First-principles data

Calculations on Ga2Mg4AsPN8 (space group Pm) with DD-RSH-CAM yield a calculated band gap of 4.60 eV.

Calculations on ordered Sc0.25In0.5Al0.25N (space group Amm2) (at 15 gigapascals) with MGGAC yield a calculated band gap of 2.15 eV.

When unstrained SnO2 (P42/mnm) is measured, the band gap is 3.6 eV (bulk). Calculations on rutile SnO2 (space group P42/mnm) (-1.5% uniaxial strain along [110]) with HSE06 yield a calculated band gap of 2.89 eV.

Calculations on Si3C (space group P-4m2) (biaxial ε_∥ = -0.8%, (001) plane) with HSE06 yield a calculated band gap of 0.00 eV.

With r²SCAN+SOC, we obtain for ZnAgAu2Y2Mg2 (space group P-4m2) (in the Mg2Sc2Au2AgZn lattice) a calculated band gap of 0.00 eV.

Calculations on NaHSe (space group Cc) with TASK yield a calculated band gap of 4.94 eV.

Calculations on Pt3RhCu2Al6 (space group I4mm) (+1% biaxial strain in the (001) plane) with HSE06 yield a calculated band gap of 0.00 eV.

With HSE06, we obtain for TaTi2LuO8 (space group I-4m2) a calculated band gap of 4.34 eV.

With LDA, we obtain for PbBrI (space group P21/m) a calculated band gap of 2.22 eV.

Calculations on AlW6Ge (space group Pm-3) with HSE06 yield a calculated band gap of 0.00 eV.

Calculations on ordered Al0.5In0.5Pt (space group Cmcm) with r²SCAN+D3(BJ)+SOC yield a calculated band gap of 0.00 eV.

With PBEsol, we obtain for Y2WN4 (space group Fddd) a calculated band gap of 1.07 eV.

Calculations on Sn4Ni (space group I4/mmm) with PBEsol+DMFT yield a calculated band gap of 0.00 eV.

Calculations on K5H4F (space group C2/m) with HISS yield a calculated band gap of 5.38 eV.

With TPSSh, we obtain for SnPb2STe2 (space group P3m1) (biaxial ε_∥ = +1.6%, (0001) plane) a calculated band gap of 0.67 eV.

With SCAN+rVV10, we obtain for Cu2MoTi3 (space group P-3m1) a calculated band gap of 0.00 eV.

Measurements on In0.5Ga0.5P (alloy, F-43m) at ambient pressure find a band gap of 1.9 eV (298 K, direct, random alloy (disordered Ga/In)). Calculations on ordered In0.5Ga0.5P (space group P3m1) (at 1 gigapascals) with HSE06 yield a calculated band gap of 1.52 eV.

When GaS (P63/mmc) is measured, the band gap is 2.59 eV (beta polytype, hexagonal, 77 K). Calculations on hexagonal GaS with DD-r²SCANH yield a calculated band gap of 2.74 eV.

With PBEsol, we obtain for ordered Ba0.2Sr0.4Ca0.4O (space group C2/m) a calculated band gap of 2.89 eV.

With r2SCAN, we obtain for AuCaF5 (space group P-1) (biaxial ε_∥ = +0.5%, (001) plane) a calculated band gap of 2.96 eV.

With PBEsol+U+SOC, we obtain for C2HgN2S2 (space group P21/c) a calculated band gap of 2.32 eV.

With GW (G0W0@HSE06), we obtain for Bi2SeO6 (space group Ccce) a calculated band gap of 3.93 eV.

Calculations on Hf4AsGaN2 (space group P-6m2) with HISS+SOC yield a calculated band gap of 0.00 eV.

Calculations on BaSrCa2Ni4Si4 (space group I4mm) with HSE06 yield a calculated band gap of 0.00 eV.

Calculations on AlKSiO4 (space group I-4) (biaxial ε_∥ = +2.4%, (110) plane) with HISS yield a calculated band gap of 7.16 eV.

Calculations on ZrSrTeO6 (space group P312) with HSE12s yield a calculated band gap of 4.90 eV.

With HSE06, we obtain for PtScMg (space group Cmcm) a calculated band gap of 0.00 eV.

With PBEsol, we obtain for NiPt2Cr (space group P4/mmm) a calculated band gap of 0.00 eV.

Calculations on AgNbHf2 (space group P4/mmm) with HISS (remark: doubtful: it relaxed to a cell whose proportions differ from the given one's by over 8%) yield a calculated band gap of 0.00 eV.

Calculations on In2BSb3 (space group I-4m2) with HSE06 yield a calculated band gap of 0.00 eV.

With HSE06, we obtain for RhIr3Ti2Ta2 (space group Fmmm) (in the Ta2Mn2Ir3Rh lattice) a calculated band gap of 0.00 eV.

With HSE06, we obtain for Pt3CoFe2 (space group P2/m) a calculated band gap of 0.00 eV.